| compound | symmetry | observed | theory | volume [Å³ per atom] |
|---|---|---|---|---|
| half-Heusler LuNiSb | F-43m | volume = 20.04 Å³/atom (diffraction) | r²SCAN+rVV10 | 19.8 |
| lithium silver phosphide Li₂AgP | P6₃/mmc | - | PET-OMat-S (machine-learned potential) | 15.6 |
| Zn2In2Se3S | P4/mmm | - | BLYP | 23.5 |
| La-Sn-Pb compound LaSnPb₂ | P4/mmm | - | PET-OMat-S (machine-learned potential) | 29.9 |
| zirconium telluride ZrTe₂ | P3̄m1 | - | DFT-LDA | 27.7 |
| Ta2NbMoC3 | Pm | - | DFT (PBEsol) | 11.9 |
| ordered Zr₀.₂₅Ti₀.₇₅O₂ | C222 | - | DFT (PBE) | 12.4 |
| WNbVMoO₁₀ | Pmm2 | - | DFT (PBEsol) | 13.5 |
| BiSbSeS₂ | R3m | - | PET-OMat-S+D3(BJ) (machine-learned potential) | 25.6 |
| LaPd2Pt3 | Cmmm | - | DFT (PBEsol) | 18.2 |
| scandium aluminum indium oxide ScAlIn₂O₆ | R3 | - | DFT (PBEsol) | 11.3 |
| W-Mo compound WMo₂ | Fmmm | - | DFT-LDA | 15.3 |